{"formula": "hexagonal tungsten disulfide", "sg": "P6₃/mmc, #194", "case": "2D sheet, 2-layer", "xc": "LDA", "IP [eV]": 5.52, "lab value": "WS2 (R3m): ionisation energy 5.74 eV (film, 1 layer)"}
{"formula": "griceite (lithium fluoride)", "case": "(110) surface plane, 21.3 Å slab", "xc": "PBE", "IP [eV]": 7.15, "lab value": "LiF (Fm-3m): ionisation energy 12.3 eV (approximate; called work function, vacuum level to valence band top)"}